Calculated properties

When Al substituting for Ga (site 1 of 3) in InGa5P6 in Pmm2 (3.33% Al) is calculated with r2SCAN+D4, the calculated largest Eg near the Fermi energy is 1.740 eV and the calculated HOMO-LUMO gap is 1.740 eV.
We ran LDA on trigonal ordered CuGa0.75Al0.25O2 in P-3m1 and found that its calculated largest Eg near the Fermi energy is 1.200 eV and its calculated HOMO-LUMO gap is 1.200 eV.
We ran r2SCAN50 on Ba6SSe3Te2 in C2/m and found that its calculated largest Eg near the Fermi energy is 4.761 eV and its calculated HOMO-LUMO gap is 4.761 eV.
When F substituting for O (site 1 of 2) in RbCO2 in Pbam (1 in 16) is calculated with HSE06, the calculated largest Eg near the Fermi energy is 2.621 eV, the calculated HOMO-LUMO gap is 2.014 eV, the total magnetization of the cell is 1 μ_B and the maximum atom-resolved spin moment is 0.156 μ_B.
We ran rMS-RPBEl on Be substituting for Mg in post-perovskite MgGeO3 in Cmcm (1 in 6) and found that its calculated largest Eg near the Fermi energy is 3.260 eV and its calculated HOMO-LUMO gap is 3.260 eV. In the lab, undoped MgGeO3 (Pbca) shows an optical gap of 5.68 eV (polycrystal, 295 K, diffuse reflectance).
When an As atom occupying a Se lattice site (As_{Se}) (site 2 of 3) in hexagonal ordered InSe0.75S0.25 in P-6m2 (1 out of 18) is calculated with HSE06+D3(BJ), the calculated largest Eg near the Fermi energy is 0.579 eV, the calculated HOMO-LUMO gap is 0.147 eV and the maximum atom-resolved spin moment is 0.218 μ_B.
When neutral interstitial H (H_{i}) in alpha-K3NiO2 (24-atom supercell) is calculated with HSE06 (remark: doubtful), the calculated largest Eg near the Fermi energy is 2.586 eV.
When tetragonal Ba2MnWO6 in I4/mmm is calculated with PBE0 (remark: not the ground state; doubtful), the calculated largest Eg near the Fermi energy is 2.654 eV.
When an Au atom occupying a Si lattice site (Au_{Si}) in tetragonal SiO2 in I-42d (1 out of 16) is calculated with SCAN0, the calculated largest Eg near the Fermi energy is 2.777 eV, the calculated HOMO-LUMO gap is 1.718 eV, the total magnetization of the cell is 1 μ_B and the maximum atom-resolved spin moment is 0.277 μ_B. Measurements on undoped SiO2 (phase not stated) find a band gap of 9.0 eV (indirect).
We ran GW (G0W0@r2SCAN) on In2Ga4AlAs7 in R3m and found that its calculated largest Eg near the Fermi energy is 0.897 eV and its calculated HOMO-LUMO gap is 0.897 eV.
When a P atom occupying a Te lattice site (P_{Te}) in orthorhombic KMgTlSiTe4 in I222 (1 out of 16) is calculated with B1WC, the calculated largest Eg near the Fermi energy is 1.230 eV, the calculated HOMO-LUMO gap is 1.025 eV, the total magnetization of the cell is 1 μ_B and the maximum atom-resolved spin moment is 0.309 μ_B.
We ran HSE06 on a Mg atom occupying a Zn lattice site (Mg_{Zn}) (site 1 of 3) in rhombohedral Cd3HgZn3Te7 in R3m (1 out of 9) and found that its calculated largest Eg near the Fermi energy is 1.218 eV and its calculated HOMO-LUMO gap is 1.218 eV.
When a P atom occupying a N lattice site (P_{N}) in tetragonal ordered MgSn0.5Si0.5N2 in I-42m (12.5% P-doped) is calculated with DSH, the calculated largest Eg near the Fermi energy is 1.976 eV and the calculated HOMO-LUMO gap is 1.976 eV.
We ran HSE06 on a K atom occupying a La lattice site (K_{La}) in monoclinic LaNbO4 (1 out of 4) and found that its calculated largest Eg near the Fermi energy is 2.476 eV, its calculated HOMO-LUMO gap is 0.000 eV, its total magnetization of the cell is 2 μ_B and its maximum atom-resolved spin moment is 0.518 μ_B. When undoped LaNbO4 (monoclinic fergusonite, C2/c) is measured, the band gap is 4.35 eV (powder, UV-vis diffuse reflectance).
We ran r2SCAN+D3(BJ)-ATM on a Na atom occupying a Mg lattice site (Na_{Mg}) in tetragonal Mg2ZrO4 in I4_1/amd (1 out of 8) and found that its calculated largest Eg near the Fermi energy is 4.949 eV and its calculated HOMO-LUMO gap is 0.000 eV.
We ran HSE06 on a neutral O vacancy (Vac_{O}) (next to 4 Mg and 2 V) in monoclinic Mg3VO4 in P2/c (32-atom supercell) and found that its calculated largest Eg near the Fermi energy is 3.389 eV, its calculated HOMO-LUMO gap is 3.389 eV, its total magnetization of the cell is 0.000 μ_B and its maximum atom-resolved spin moment is 2.586 μ_B.
When a neutral Si-on-Ge antisite defect (Si_{Ge}) in rhombohedral GeSi11 in R3 (48-atom supercell) is calculated with GW (G0W0@HSE06), the calculated largest Eg near the Fermi energy is 1.042 eV and the calculated HOMO-LUMO gap is 1.042 eV.
We ran r2SCAN+D3(BJ) on a neutral Sc vacancy (V_{Sc}) (site 1 of 2) in monoclinic ordered Sc0.5Ga0.25Al0.25N in Pm (32-atom supercell) and found that its calculated largest Eg near the Fermi energy is 1.698 eV and its calculated HOMO-LUMO gap is 0.701 eV.
When a Ge atom occupying an O lattice site (Ge_{O}) (next to 1 Mg and 2 Mo) in wolframite-type MgMoO4 in P2/c (1 out of 16) is calculated with mTASK (remark: doubtful), the calculated largest Eg near the Fermi energy is 1.309 eV. Experimentally, MgMoO4 (C2/m) has an optical gap of 4.97 eV (the energy at which the edge's Urbach tails converge, from 100 to 500 K, by optical absorption, on a single crystal).
When a S atom occupying an O lattice site (S_{O}) (3-fold site) in monoclinic CaH2PbO2Br2 in Cm (1 out of 8) is calculated with OFR2, the calculated largest Eg near the Fermi energy is 2.990 eV and the calculated HOMO-LUMO gap is 2.990 eV.
We ran HSEsol on a Rh atom occupying a Sn lattice site (Rh_{Sn}) in orthorhombic SrSnO3 in Imma (12.5% Rh-doped) (remark: doubtful) and found that its calculated largest Eg near the Fermi energy is 1.723 eV. Measurements on undoped SrSnO3 (Pnma) find a band gap of 4.1 eV.
We ran M06-SX on a neutral Al vacancy (V_{Al}) (site 3 of 3) in monoclinic In4Al3P5Sb2 in Cm (42-atom supercell) (remark: doubtful) and found that its calculated largest Eg near the Fermi energy is 0.632 eV and its total magnetization of the cell is 1 μ_B.
We ran LDA on TlInTiF6 in Cm and found that its calculated largest Eg near the Fermi energy is 3.058 eV and its calculated HOMO-LUMO gap is 3.058 eV.
When monoclinic ordered BeCl1.5I0.5 in Cm is calculated with optB88-vdW, the calculated largest Eg near the Fermi energy is 5.260 eV and the calculated HOMO-LUMO gap is 5.260 eV.